Computed values

compound & space group & system & lab value & method & remark & result \\
\hline
NiPt & Amm2 & - & NiPt (P4/mmm): formation enthalpy -19 kJ/mol (298 K, calorimetry) & optPBE-vdW & doubtful: it includes the strain energy of another functional's geometry & energy of formation 0.0 eV per atom \\
C4H4FN3O & No. 14 & at 4 GPa & - & HSE06+D3 & - & longest distance from C to its first shell of neighbours 1.412 Å; change in volume -14.66 % \\